DFT results

orthorhombic PbZrSrBaO6 in Pmm2
functional: GGA-PBE
heat of formation: -2.4 eV atom⁻¹

cubic InTe in F-43m
functional: LDA
heat of formation: 0.0 eV atom⁻¹
experimental value: InTe (I4/mcm): formation enthalpy = -71.2 kJ/mol (298.15 K, direct synthesis in a calorimetric bomb)

monoclinic V5BaRb4O15 in C2/m
functional: PBE+U
heat of formation: -2.3 eV atom⁻¹

orthorhombic VTa2Sc in Pmm2
functional: GGA-PBEsol
remark: doubtful: it includes the strain energy of another functional's geometry
heat of formation: 0.3 eV atom⁻¹

hexagonal Pt6GeSi2 in P-6
functional: SCAN
remark: doubtful: it includes the strain energy of another functional's geometry
heat of formation: -0.6 eV atom⁻¹

GeTe in P63/mmc
functional: SevenNet-0 (machine-learned potential)
heat of formation: -0.1 eV atom⁻¹
experimental value: GeTe (R3m): formation enthalpy = -49.5 kJ/mol (powder, 298 K)

BiSbSTe2, sheet
functional: GGA-PBEsol
heat of formation: -0.2 eV atom⁻¹

monoclinic TaHf2TiO8 in P2
functional: RPBE
remark: doubtful: it includes the strain energy of another functional's geometry
heat of formation: -3.1 eV atom⁻¹

monoclinic ordered ZnS0.75Se0.25 in Pm
functional: GGA-PBEsol
heat of formation: -0.8 eV atom⁻¹

trigonal Mo5PbGe6 in P3m1
functional: r²SCAN
remark: doubtful: it includes the strain energy of another functional's geometry
heat of formation: 0.4 eV atom⁻¹

SrRu2FeSn6 in Cmcm
functional: GGA-PBE
heat of formation: -0.2 eV atom⁻¹

tetragonal AuSe3 in P4/mmm
functional: PET-OMat-S (machine-learned potential)
remark: doubtful: it includes the strain energy of another functional's geometry
heat of formation: 0.1 eV atom⁻¹

In5AlSb6 in Cm
functional: AM05
remark: doubtful: it includes the strain energy of another functional's geometry
heat of formation: -0.1 eV atom⁻¹

triclinic PbGe5Si10 in P1
functional: GGA-PBE
remark: doubtful: it includes the strain energy of another functional's geometry
heat of formation: 0.1 eV atom⁻¹

trigonal NbSiC2 in P3m1
functional: RPBE
remark: doubtful: it includes the strain energy of another functional's geometry
heat of formation: 0.1 eV atom⁻¹

hexagonal VTi6SiC4 in P-6m2
functional: LDA
remark: doubtful: it includes the strain energy of another functional's geometry
heat of formation: -0.7 eV atom⁻¹